DFT results

| crystal | space group | case | experiment | method | remark | result |
|---|---|---|---|---|---|---|
| Mo3VSe7Te | Cm | sheet, 1 layer | - | HSE06+D3(BJ) | - | DOS within ~0.2 eV of E_F 0.412 states/eV per atom |
| scheelite-type CaMoO4 | I41/a | Lu substituting for Ca, 25% Lu | undoped CaMoO4 (tetragonal scheelite, I41/a): band gap 3.79 eV (powder, UV-vis diffuse reflectance) | HSE06 hybrid DFT | doubtful: the cell isn't fully relaxed | calculated widest band gap in the vicinity of the Fermi level 3.215 eV; calculated gap between the highest occupied and lowest unoccupied levels 1.078 eV; total spin moment m_s of the cell 1 μB; maximum spin magnetic moment on a single atom 0.516 μB |